Simulation summary

HfMoPdTi (No. 99), (001) in-plane biaxial strain of +3.6% by DFT-r2SCAN -> atomic volume 17.6 Å³ per atom
niobium dioxide (No. 141) by DFT-PBEsol -> atomic volume 11.6 Å³ per atom; vs measured: NbO2 (I41/a): volume = 11.59 Å³/atom (diffraction)
Pd5AuSn3 (P63/mcm), at 2.5 GPa by PET-OMAD-S (machine-learned potential) -> atomic volume 16.5 Å³ per atom
CClN (No. 107), at p = 4 GPa by PBEsol+D3(BJ) -> atomic volume 16.7 Å³ per atom; vs measured: CClN (Pmmn) at ambient pressure: volume = 21.63 Å³/atom (diffraction)
Cu4HfSe6Zr (No. 6), -1.6% [010] uniaxial strain by rev-vdW-DF2 -> atomic volume 21.4 Å³ per atom
C2TaV2 (No. 166), (11-20) in-plane biaxial strain of -0.8% by PET-MAD-S 1.6 (machine-learned potential) -> atomic volume 10.8 Å³ per atom
Mo5NbTa4 (No. 123) by DFT-PBEsol -> atomic volume 16.3 Å³ per atom
LaMnGe (P4/nmm), -1% uniaxial strain along [001] by DFT (LDA) -> atomic volume 19.6 Å³ per atom